DFT results

La2GaAl2Ge [P-6m2] was studied in DFT-r2SCAN, where its a-axis lattice constant equals 4.316 angstrom, its c-axis length equals 8.951 angstrom, its calculated density equals 5.452 g/cc and its mean NN distance equals 2.777 angstrom. Within DFT-r2SCAN, Pd5SnGe [P4/mmm, no. 123] is found to have an a-axis lattice constant of 4.020 angstrom, a c-axis length of 6.993 angstrom, a calculated density of 10.63 g/cc and a mean NN distance of 2.598 angstrom. Within DFT-HSE06, BaSrRhH5 [Imm2, no. 44] is found to have an a-axis lattice constant of 5.379 angstrom, a unit cell dimension b of 5.602 angstrom, a c-axis length of 7.953 angstrom, a calculated density of 4.614 g/cc, a mean NN distance of 1.957 angstrom and a shortest bond length from Rh to its first coordination sphere of 1.678 angstrom. Si2CN4 [Aea2, no. 41] (+1% uniaxial deformation along [010]) was studied in DFT-HSE06, where its a-axis lattice constant equals 5.450 angstrom, its unit cell dimension b equals 14.04 angstrom, its c-axis length equals 4.847 angstrom, its calculated density equals 2.224 g/cc, its mean NN distance equals 1.492 angstrom and its shortest bond length from N to its first coordination sphere equals 1.202 angstrom. In experiments on Si2CN4 (Aea2), a = 5.44, b = 13.58, c = 4.81 Å (powder, diffraction, on the paper's own axes). Li2HfZr3N6 [Cm, no. 8] (pressurized to 4 GPa) was studied in DFT-HSE06, where its a-axis lattice constant equals 16.19 angstrom, its unit cell dimension b equals 3.213 angstrom, its c-axis length equals 5.568 angstrom, its calculated density equals 6.714 g/cc, its mean NN distance equals 2.165 angstrom and its shortest bond length from N to its first coordination sphere equals 2.089 angstrom. Within DFT-PBEsol, Ba5YC6 [C2/m] (-0.75% uniaxial strain along [010]) is found to have an a-axis lattice constant of 6.829 angstrom, a unit cell dimension b of 11.99 angstrom, a c-axis length of 6.992 angstrom, a calculated density of 5.249 g/cc, a mean NN distance of 2.581 angstrom and a shortest bond length from C to its first coordination sphere of 2.366 angstrom. RbPrSe2 [R-3m, no. 166] (ε_biax = +2.4% in the (10-10) plane) was studied in DFT-PBEsol, where its a-axis lattice constant equals 4.280 angstrom, its c-axis length equals 24.13 angstrom, its calculated density equals 4.906 g/cc, its mean NN distance equals 3.073 angstrom, its shortest bond length from Rb to its first coordination sphere equals 3.475 angstrom and its maximum first-shell bond length around rubidium equals 3.491 angstrom. In experiments on unstrained RbPrSe2 (R-3m), a = 4.352, c = 23.655 Å (153 K, diffraction). Within r²SCAN+D3(BJ), C4H6N2Te2Ge [Pmmn] (at 4 GPa) is found to have an a-axis lattice constant of 7.087 angstrom, a unit cell dimension b of 9.787 angstrom, a c-axis length of 5.513 angstrom, a calculated density of 3.561 g/cc, a mean NN distance of 1.277 angstrom and a shortest bond length from Ge to its first coordination sphere of 1.875 angstrom. Within DFT-r2SCAN, Pb3CdSe4 [P4/mmm, no. 123] (-3% uniaxial deformation along [110]) is found to have an a-axis lattice constant of 4.258 angstrom, a c-axis length of 12.09 angstrom, a calculated density of 7.958 g/cc, a mean NN distance of 2.905 angstrom, a shortest bond length from Cd to its first coordination sphere of 2.835 angstrom and a maximum first-shell bond length around cadmium of 3.061 angstrom. In3GaAs4 [I4/mmm, no. 139] (ε_biax = -0.8% in the (001) plane) was studied in DFT-r2SCAN, where its a-axis lattice constant equals 5.572 angstrom, its c-axis length equals 11.24 angstrom, its calculated density equals 6.797 g/cc, its mean NN distance equals 2.738 angstrom, its shortest bond length from Ga to its first coordination sphere equals 2.654 angstrom and its maximum first-shell bond length around gallium equals 2.786 angstrom. Within HSE06+D3, C5BCl2MnO5 [Fdd2] is found to have an a-axis lattice constant of 6.800 angstrom, a unit cell dimension b of 23.95 angstrom, a c-axis length of 12.11 angstrom, a calculated density of 1.863 g/cc, a mean NN distance of 1.324 angstrom and a shortest bond length from O to its first coordination sphere of 1.141 angstrom. Measurements on C5BCl2MnO5 (Fdd2) find a = 6.776, b = 23.778, c = 12.024 Å (173 K, diffraction, on the paper's own axes). Within DFT-PBEsol, Mn5Co6Si [Immm, no. 71] is found to have an a-axis lattice constant of 3.952 angstrom, a unit cell dimension b of 5.603 angstrom, a c-axis length of 11.88 angstrom, a calculated density of 8.288 g/cc, a mean NN distance of 2.415 angstrom and a shortest bond length from Si to its first coordination sphere of 2.411 angstrom. Within HSE06+D3, carbon monoxide (CO) [Pnma, no. 62] (pressurized to 2 GPa) is found to have an a-axis lattice constant of 7.271 angstrom, a unit cell dimension b of 5.214 angstrom, a c-axis length of 3.538 angstrom, a calculated density of 1.387 g/cc, a mean NN distance of 1.131 angstrom and a shortest bond length from O to its first coordination sphere of 1.131 angstrom. Measurements on CO (solid) at ambient pressure find a density of 929 kg/m³ (65 K). AuInGeSe2S2 [C2, no. 5] (-1.6% uniaxial deformation along [100]) was studied in DFT-HSE06, where its a-axis lattice constant equals 7.771 angstrom, its unit cell dimension b equals 11.00 angstrom, its c-axis length equals 5.557 angstrom, its calculated density equals 5.853 g/cc, its mean NN distance equals 2.347 angstrom and its shortest bond length from Ge to its first coordination sphere equals 2.233 angstrom. Within r²SCAN+D3(BJ), C36H22Br3N10 [P-1, no. 2] is found to have an a-axis lattice constant of 7.060 angstrom, a unit cell dimension b of 7.646 angstrom, a c-axis length of 17.16 angstrom, a calculated density of 1.647 g/cc, a mean NN distance of 1.200 angstrom and a shortest bond length from N to its first coordination sphere of 1.159 angstrom. Experiment gives it a = 7.238 Å (single crystal, 293 K, single-crystal X-ray diffraction, on the paper's own axes). Within DFT-PBEsol, Co2NiCu [P21/m, no. 11] is found to have an a-axis lattice constant of 4.290 angstrom, a unit cell dimension b of 2.457 angstrom, a c-axis length of 8.174 angstrom, a calculated density of 9.398 g/cc, a mean NN distance of 2.431 angstrom and an angle β between the conventional lattice vectors a and c of 99.91 °. Ho2CN2O2 [P-3m1, no. 164] (pressurized to 10 GPa) was studied in DFT-PBEsol, where its a-axis lattice constant equals 3.587 angstrom, its c-axis length equals 7.947 angstrom, its calculated density equals 7.536 g/cc, its mean NN distance equals 1.761 angstrom, its shortest bond length from N to its first coordination sphere equals 1.226 angstrom and its maximum first-shell bond length around nitrogen equals 1.226 angstrom. TiNiCu4Al2 [Pmmm, no. 47] (ε_biax = -2% in the (010) plane) was studied in DFT-r2SCAN, where its a-axis lattice constant equals 3.394 angstrom, its unit cell dimension b equals 5.446 angstrom, its c-axis length equals 5.394 angstrom, its calculated density equals 6.907 g/cc, its mean NN distance equals 2.541 angstrom and its shortest bond length from Cu to its first coordination sphere equals 2.522 angstrom. Within DFT-r2SCAN, niobium monoboride (NbB) [I41/amd, no. 141] (pressurized to 10 GPa) is found to have an a-axis lattice constant of 3.189 angstrom, a c-axis length of 17.34 angstrom, a calculated density of 7.812 g/cc, a mean NN distance of 2.136 angstrom and a mean Nb-site bond distance (CN = 7) of 2.408 angstrom. In the lab, NbB (Cmcm) at ambient pressure shows a density of 7.5 g/cm³ (theoretical (X-ray) density). Cs2HI [P4/mbm, no. 127] (ε_biax = +1% in the (001) plane) was studied in DFT-r2SCAN, where its a-axis lattice constant equals 8.980 angstrom, its c-axis length equals 4.346 angstrom, its calculated density equals 3.731 g/cc, its mean NN distance equals 3.318 angstrom, its shortest bond length from H to its first coordination sphere equals 3.102 angstrom and its maximum first-shell bond length around hydrogen equals 3.102 angstrom. Fe3Zn [R-3m, no. 166] (ferromagnetically ordered) was studied in DFT-r2SCAN, where its a-axis lattice constant equals 2.572 angstrom, its c-axis length equals 26.06 angstrom, its calculated density equals 7.774 g/cc and its mean NN distance equals 2.572 angstrom. C18H4Cl4As4S4 [P-1, no. 2] (-3% uniaxial deformation along [001]) was studied in r²SCAN+D3(BJ), where its a-axis lattice constant equals 7.176 angstrom, its unit cell dimension b equals 8.891 angstrom, its c-axis length equals 9.605 angstrom, its calculated density equals 2.435 g/cc, its mean NN distance equals 1.454 angstrom and its shortest bond length from C to its first coordination sphere equals 1.082 angstrom. Nb3CoNi2Si3 [P3m1, no. 156] (ε_biax = -1% in the (0001) plane) was studied in DFT-r2SCAN, where its a-axis lattice constant equals 3.779 angstrom, its c-axis length equals 10.76 angstrom, its calculated density equals 6.728 g/cc, its mean NN distance equals 2.358 angstrom, its shortest bond length from Co to its first coordination sphere equals 2.306 angstrom and its maximum first-shell bond length around cobalt equals 2.493 angstrom. NbSi2O6 [P-31m, no. 162] (-0.75% uniaxial deformation along [0001]) was studied in DFT-r2SCAN, where its a-axis lattice constant equals 4.639 angstrom, its c-axis length equals 4.400 angstrom, its calculated density equals 4.963 g/cc, its mean NN distance equals 1.810 angstrom, its shortest bond length from Nb to its first coordination sphere equals 2.069 angstrom and its maximum first-shell bond length around niobium equals 2.069 angstrom. CdHg3MgSe5 [Imm2] was studied in DFT-HSE06, where its a-axis lattice constant equals 4.341 angstrom, its unit cell dimension b equals 4.341 angstrom, its c-axis length equals 30.51 angstrom, its calculated density equals 6.548 g/cc and its mean NN distance equals 2.642 angstrom. Within r²SCAN+D3(BJ), SbAs3Se6 [P21/m] is found to have an a-axis lattice constant of 11.61 angstrom, a unit cell dimension b of 3.808 angstrom, a c-axis length of 12.09 angstrom, a calculated density of 5.343 g/cc, a mean NN distance of 2.516 angstrom and an angle β between the conventional lattice vectors a and c of 107.4 °. V4TiC5 [R-3m, no. 166] (ε_biax = -1% in the (0001) plane) was studied in DFT-r2SCAN, where its a-axis lattice constant equals 2.926 angstrom, its c-axis length equals 36.39 angstrom, its calculated density equals 5.756 g/cc, its mean NN distance equals 2.069 angstrom, its shortest bond length from C to its first coordination sphere equals 2.050 angstrom and its maximum first-shell bond length around carbon equals 2.121 angstrom. Within HSE06+D3, tungsten disulphide (WS2) [P-6m2, no. 187] (ε_biax = +0.75% in the (0001) plane) is found to have an a-axis lattice constant of 3.167 angstrom, a c-axis length of 19.33 angstrom, a calculated density of 7.357 g/cc, a mean NN distance of 2.396 angstrom, a shortest bond length from W to its first coordination sphere of 2.396 angstrom and a maximum first-shell bond length around tungsten of 2.396 angstrom. Measurements on unstrained WS2 (hexagonal, P63/mmc) find a density of 7.5 g/cm³ (298 K). BaCu3O4 [Cmmm] was studied in DFT-r2SCAN, where its a-axis lattice constant equals 5.518 angstrom, its unit cell dimension b equals 10.99 angstrom, its c-axis length equals 3.945 angstrom, its calculated density equals 5.440 g/cc, its mean NN distance equals 2.032 angstrom and its shortest bond length from Ba to its first coordination sphere equals 2.807 angstrom. In experiments on BaCu3O4 (Cmmm), a = 5.5, b = 10.98, c = 3.92 Å (diffraction, on the paper's own axes). Fe2Pt7 [P-31m] (+0.5% uniaxial strain along [0001]) was studied in DFT-PBEsol, where its a-axis lattice constant equals 4.738 angstrom, its c-axis length equals 6.691 angstrom, its calculated density equals 18.86 g/cc, its mean NN distance equals 2.671 angstrom, its shortest bond length from Fe to its first coordination sphere equals 2.668 angstrom and its maximum first-shell bond length around iron equals 2.735 angstrom. Within DFT-PBEsol, Sc3HfCo4 [Pmmm, no. 47] (ε_biax = +0.75% in the (001) plane) is found to have an a-axis lattice constant of 3.118 angstrom, a unit cell dimension b of 4.393 angstrom, a c-axis length of 8.667 angstrom, a calculated density of 7.680 g/cc, a mean NN distance of 2.648 angstrom and a shortest bond length from Hf to its first coordination sphere of 2.621 angstrom. Ge4SSe2Te [P2/m, no. 10] (pressurized to 6 GPa) was studied in DFT-r2SCAN, where its a-axis lattice constant equals 6.715 angstrom, its unit cell dimension b equals 3.903 angstrom, its c-axis length equals 6.746 angstrom, its calculated density equals 6.066 g/cc, its mean NN distance equals 2.721 angstrom and its shortest bond length from S to its first coordination sphere equals 2.708 angstrom.